Simulation summary

HfNiCuIn (space group F-43m), Ti substituting for Hf (Ti_{Hf}), site fraction 1/8
functional: OFR2
mean density of states in a window of roughly ±0.4 eV centred on EF: 0.446 states/eV per atom

Mg3Zn2 (space group C2/m), Cd substituting for Zn (Cd_{Zn}), site fraction 1/12
functional: TM
mean density of states in a window of roughly ±0.4 eV centred on EF: 0.309 states/eV per atom

Ag6Al (space group C2/m)
functional: HSE06
mean density of states in a window of roughly ±0.4 eV centred on EF: 0.234 states/eV per atom

Hf11ZrFe2Ni2 (space group Amm2)
functional: r2SCAN
remark: doubtful: a missing or small moment may come from starting with too little spin, or none
mean density of states in a window of roughly ±0.4 eV centred on EF: 0.948 states/eV per atom

Ca2MnNi3As4 (space group C222)
functional: optPBE-vdW
mean density of states in a window of roughly ±0.4 eV centred on EF: 0.519 states/eV per atom
spin polarisation of the electronic states near the Fermi level: 2.96 %
largest local magnetic moment (spin contribution): 3.140 μB

Pt5TlP (space group P4/mmm)
functional: r2SCAN+rVV10
mean density of states in a window of roughly ±0.4 eV centred on EF: 0.237 states/eV per atom

Co2FeSi (space group Fm-3m)
functional: PBEsol
mean density of states in a window of roughly ±0.4 eV centred on EF: 1.074 states/eV per atom
spin polarisation of the electronic states near the Fermi level: -66.51 %
largest local magnetic moment (spin contribution): 2.732 μB
experiment: ordered moment = 2.6 μB (L2_1 full Heusler, for Fe, 300 K, XMCD at L2)

famatinite-type Cu3AsSe4, P substituting for Se (P_{Se}), site fraction 1/16
functional: HSE12s
mean density of states in a window of roughly ±0.4 eV centred on EF: 0.189 states/eV per atom